Tl2SnCl6 in Fm-3m was studied in the RPA on the volume (on r2SCAN's orbitals), where its V_RPA equals 26.97 Å^3/atom. Experimentally, Tl2SnCl6 (Fm-3m) has a volume of 27.53 Å³/atom (diffraction).

Within DFT (r2SCAN), Ag3AlGe2 in Cmmm is found to have a calculated Eg of 0.0 eV.

Within r2SCAN+rVV10, Au2O4Sn in C2 is found to have a mean atomic volume of 13 Å^3/atom.

NbMoMn3P5 in P-6m2 was studied in r2SCAN+rVV10, where its net spin moment equals 0.0 μB per atom.

Within DFT (r2SCAN), the (211) surface of V6InGa in P4/mmm is found to have a surface energy of 2.4 J/m².

BiFe3Sb2Ta3 in P3m1 was studied in DFT (PBEsol), where its ΔEf equals -0.2 eV/atom.

Within hybrid DFT (HSE06), NaSc3Sb2O8 in P-3m1 is found to have a calculated Eg of 3.7 eV.

Within DFT (r2SCAN), NaO4V2 in Cmcm is found to have a ΔEf of -2.5 eV/atom.

CaCoCrSe6W in P-1 was studied in DFT (r2SCAN), where its mass density equals 5.95 g/cm3, its formation energy with respect to competing phases equals 112 meV per atom, its atomisation energy per atom equals 4.18 eV/atom and its DOS at the Fermi level equals 0.22 per eV per atom.

Ag2HfO3 in R-3c was studied in DFT (r2SCAN), where its mass density equals 8.21 g/cm3, its formation energy with respect to competing phases equals 29 meV per atom and its atomisation energy per atom equals 5.38 eV/atom.

As2CoFe in Cm was studied in DFT (r2SCAN), where its shear modulus equals 23 GPa and its tensile modulus equals 61 GPa.

Ge5Mn3Zn2 in Cmmm was studied in DFT (r2SCAN), where its mass density equals 6.30 g/cm3, its formation energy with respect to competing phases equals 44 meV per atom, its atomisation energy per atom equals 3.26 eV/atom and its DOS at the Fermi level equals 0.25 per eV per atom.